AlF3 [Pnma] was studied in r2SCAN, where its electronic permittivity by r2SCAN equals 2.07.

MgSiO$_3$ (magnesium metasilicate) [P6$_3$/mmc, hexagonal] was studied in r2SCAN, where its electronic permittivity by r2SCAN equals 3.10. In the lab, MgSiO3 (Pbca) shows an electronic permittivity of 2.66 (along c, 60 K, polarised infrared reflectance).

Sr(CF4)6(PF6)2 [R-3] was studied in r2SCAN, where its electronic permittivity by r2SCAN equals 1.73.

stibnite antimony trisulfide was studied in r2SCAN, where its electronic permittivity by r2SCAN equals 11.17. Experimentally, it has an electronic permittivity of 9.5 (along c, 320 K, infrared reflectance).

post-aragonite calcium carbonate was studied in r2SCAN, where its electronic permittivity by r2SCAN equals 3.03. Experimentally, CaCO3 (calcite, R-3c) has an electronic permittivity of 2.182 (along c, extrapolated from visible refractive index, refractive index dispersion).

Within r2SCAN, VO(AsO4) [Cc] is found to have an electronic permittivity by r2SCAN of 3.50.

Within r2SCAN, LuB3O6 [Pca21] is found to have an electronic permittivity by r2SCAN of 3.38.

Ba$_2$Sr$_3$B$_3$O$_9$Br [C222$_1$, orthorhombic] was studied in r2SCAN, where its electronic permittivity by r2SCAN equals 3.08.

Within r2SCAN, Sb$_2$Si$_3$S$_6$ [P$\bar{1}$, triclinic] is found to have an electronic permittivity by r2SCAN of 6.10.

ZnAl$_2$S$_4$ (zinc thioaluminate) [I$\bar{4}$, tetragonal] was studied in r2SCAN, where its electronic permittivity by r2SCAN equals 4.74.

AlPO$_4$ (aluminum phosphate) [I$\bar{4}$, tetragonal] was studied in r2SCAN, where its electronic permittivity by r2SCAN equals 2.34. Measurements on AlPO4 (P3221) find an electronic permittivity of 2.35 (along c, optical value quoted from Weber's handbook).

Mg3MoN4 [C2] was studied in r2SCAN, where its electronic permittivity by r2SCAN equals 7.49.

Ba2AuBi [Fm-3m] was studied in r2SCAN, where its electronic permittivity by r2SCAN equals 17.37.

Li$_4$PbO$_4$ (lithium orthoplumbate) [Cmcm, orthorhombic] was studied in r2SCAN, where its electronic permittivity by r2SCAN equals 3.68.

Within r2SCAN, chalcopyrite cadmium silicon arsenide is found to have an electronic permittivity by r2SCAN of 11.40. In the lab, it shows an electronic permittivity of 11.6 (in the basal plane).

Within r2SCAN, Bi$_5$O$_7$I [Ibca, orthorhombic] is found to have an electronic permittivity by r2SCAN of 5.41.

Within r2SCAN, CaSO$_4$ (calcium sulfate) [P2$_1$3, cubic] is found to have an electronic permittivity by r2SCAN of 2.21. In experiments on CaSO4 (anhydrite, Cmcm), the electronic permittivity is 2.5 (polycrystal, optical frequencies).

HfMgSe$_3$ [R$\bar{3}$, rhombohedral] was studied in r2SCAN, where its electronic permittivity by r2SCAN equals 8.11.

Within r2SCAN, Rb12GaGe4NbS18 [Cm] is found to have an electronic permittivity by r2SCAN of 3.57.

TlKBr$_4$ [Pnna, orthorhombic] was studied in r2SCAN, where its electronic permittivity by r2SCAN equals 3.54.

LuMoO4F [P21/c] was studied in r2SCAN, where its electronic permittivity by r2SCAN equals 3.54.

CaC$_2$ (calcium carbide) [C2/m, monoclinic] was studied in r2SCAN, where its electronic permittivity by r2SCAN equals 7.53.

Within r2SCAN, double perovskite MgBa$_2$TeO$_6$ is found to have an electronic permittivity by r2SCAN of 3.75.

W$_2$O$_5$I$_2$ [C2/c, monoclinic] was studied in r2SCAN, where its electronic permittivity by r2SCAN equals 10.04.

Ba$_2$SrCa$_2$B$_3$O$_9$Cl [C222$_1$, orthorhombic] was studied in r2SCAN, where its electronic permittivity by r2SCAN equals 3.03.

ScF3 [P-62c] was studied in r2SCAN, where its electronic permittivity by r2SCAN equals 1.99.

SrO$_2$ (strontium peroxide) [I4/m, tetragonal] was studied in r2SCAN, where its electronic permittivity by r2SCAN equals 2.49.

Within r2SCAN, AlScBaTe$_4$ [I$\bar{4}$, tetragonal] is found to have an electronic permittivity by r2SCAN of 6.73.

CaSeO$_4$ (calcium selenate) [P2/c, monoclinic] was studied in r2SCAN, where its electronic permittivity by r2SCAN equals 3.82.

Within r2SCAN, MoCs$_{10}$As$_{14}$O$_3$SI$_2$ [P1, triclinic] is found to have an electronic permittivity by r2SCAN of 4.31.

LaF3 [P63/mmc] was studied in r2SCAN, where its electronic permittivity by r2SCAN equals 2.76.

MgGeO$_3$ (magnesium metagermanate) [Cc, monoclinic] was studied in r2SCAN, where its electronic permittivity by r2SCAN equals 2.66.